FeB-type lanthanum monosilicide in Pnma, #62 was studied in PET-OMAD-S (machine-learned potential) (remark: without LO-TO splitting), where its highest-frequency Γ mode without LO–TO splitting equals 313 cm⁻¹.
Within SevenNet-0 (machine-learned potential), B2 AlRu is found to have a K0 of 177 GPa. Measurements on it find a bulk modulus of 208 GPa (polycrystal, experimental column of Table 8).
Within optB88-vdW, rhombohedral potassium niobate (remark: doubtful) is found to have a directional harmonic mean hole mass ⟨1/mh*⟩⁻¹ of 1.738 m_e.
Within GGA-PBEsol, CdMg2S3 in I-4m2, #119 is found to have a lowest zone-center optical phonon frequency (negative if imaginary) of 67.50 cm⁻¹, an average high-frequency dielectric constant of 4.710, a directionally averaged lattice thermal conductivity κL at 300 K of 9.534 W/(m K), a κL (⊥ c, 300 K) of 11.33 W/(m K), an isotropic average of the lattice thermal conductivity tensor at 300 K in the absence of isotopic disorder of 9.810 W/(m K) and a n∞ (orientational average) of 2.170.
Zr2Ni in I4/mcm was studied in r²SCAN, where its ρ0 × λ (∥ c) equals 17.44 10⁻¹⁶ Ω m².
Within GGA-PBEsol, hexagonal titanium diboride is found to have a dimensionless electron–phonon coupling λel-ph of 0.115 and an electronic mean free path at T = 300 K of 41.07 nm.
Within GGA-PBEsol, MoTiN2 in P-6m2, #187 (remark: without LO-TO splitting) is found to have a highest-frequency Γ mode without LO–TO splitting of 613 cm⁻¹.
AlB2-type hafnium diboride in P6/mmm, #191 was studied in GGA-PBEsol, where its density of states N(E) averaged over approximately EF ± 0.2 eV equals 0.099 states/eV per atom, its isotropically averaged Drude plasma energy equals 4.701 eV, its ab-plane unscreened plasma frequency equals 4.789 eV, its ωp ∥ c equals 4.519 eV, its ρ × λ (directional average) equals 21.93 10⁻¹⁶ Ω m² and its ρ0λ within the basal plane equals 21.00 10⁻¹⁶ Ω m².
TiAl in P-3m1 (2 + 2 superlattice) was studied in r²SCAN, where its ρ0 × λ (∥ c) equals 31.97 10⁻¹⁶ Ω m².
Ta2NbN3 in P-6, #174 was studied in r²SCAN, where its stiffness matrix element C44 equals 194.1 GPa, its isotropically averaged Drude plasma energy equals 3.212 eV, its ab-plane unscreened plasma frequency equals 3.230 eV, its ωp ∥ c equals 3.176 eV, its ρ × λ (directional average) equals 35.15 10⁻¹⁶ Ω m² and its ρ0λ within the basal plane equals 33.48 10⁻¹⁶ Ω m².
Within DFT-LDA, L21 ScNi2Ga is found to have a calculated band gap Eg of 0.00 eV.
4H-silver was studied in optB86b-vdW, where its density of states N(E) averaged over approximately EF ± 0.2 eV equals 0.275 states/eV per atom and its mean magnitude of the group velocity on the Fermi surface equals 13.66 10⁵ m/s.
NaCl-type strontium sulfide was studied in GGA-PBE, where its directional harmonic mean hole mass ⟨1/mh*⟩⁻¹ equals 0.521 m_e.
TiSe2 in Pbcn was studied in AM05, where its density of states N(E) averaged over approximately EF ± 0.4 eV equals 0.426 states/eV per atom.
Within GGA-PBEsol, tetragonal perovskite lead titanate ((001) biaxial strain, ε = +2.4%) (remark: doubtful) is found to have a mean in-plane stress σ∥ (positive = tensile) of 4.126 GPa.
Within vdW-DF2, ScPd2Al in Fm-3m (on the lattice of ScPd2Sn) is found to have a density of states N(E) averaged over approximately EF ± 0.2 eV of 0.622 states/eV per atom and a mean magnitude of the group velocity on the Fermi surface of 5.657 10⁵ m/s.
magnesium metasilicate in R-3c, #167 was studied in mBJ, where its conduction-band effective mass equals 0.46 m_e.
hexagonal close-packed yttrium ((11-20) biaxial strain, ε = +0.75%) was studied in GGA-PBE, where its density of states N(E) averaged over approximately EF ± 0.2 eV equals 2.000 states/eV per atom, its mean magnitude of the group velocity on the Fermi surface equals 2.559 10⁵ m/s, its strain energy equals 1.261 meV per atom and its mean in-plane stress σ∥ (positive = tensile) equals 0.629 GPa.
Within DFT-LDA, zinc-blende ZnS (under +6.75% shear between [001] and [110]) is found to have a strain energy of 13.71 meV per atom and a σ_shear of 3.496 GPa.
Within r²SCAN, fluorite-type LaH2 in Fm-3m (-0.5% biaxial strain in the (001) plane) is found to have a ρ0λ within the basal plane of 17.17 10⁻¹⁶ Ω m², a ρ0 × λ (∥ c) of 17.47 10⁻¹⁶ Ω m², a strain energy of 0.222 meV per atom and a mean in-plane stress σ∥ (positive = tensile) of -0.466 GPa.
AuCu3-type LaPd3 ((001) biaxial strain, ε = -1.2%) was studied in GGA-PBEsol, where its lowest zone-center optical phonon frequency (negative if imaginary) equals 99.99 cm⁻¹, its phonon resistivity ρph perpendicular to c at T = 300 K equals 7.141 μΩ cm, its e-ph resistivity at 300 K (I ∥ c) equals 7.142 μΩ cm, its dimensionless electron–phonon coupling λel-ph equals 0.116 and its electronic mean free path at T = 300 K equals 27.23 nm.
zinc-blende boron nitride ((110) biaxial strain, ε = -3%) was studied in GGA-PBEsol, where its volume equals 5.6 Å³ per atom. In the lab, unstrained BN (F-43m) shows a volume of 5.91 Å³/atom (diffraction).
HgZnSSe in R3m, #160 was studied in Stillinger-Weber (force field), where its modulus of rigidity (Hill average) equals 25.45 GPa, its aggregate Young's modulus Y (VRH) equals 67.94 GPa, its stiffness matrix element C11 equals 100.4 GPa, its stiffness matrix element C12 equals 51.11 GPa, its stiffness matrix element C13 equals 49.22 GPa and its stiffness matrix element C33 equals 116.7 GPa.
InI in Cmcm was studied in GGA-PBE, where its calculated band gap Eg equals 1.38 eV.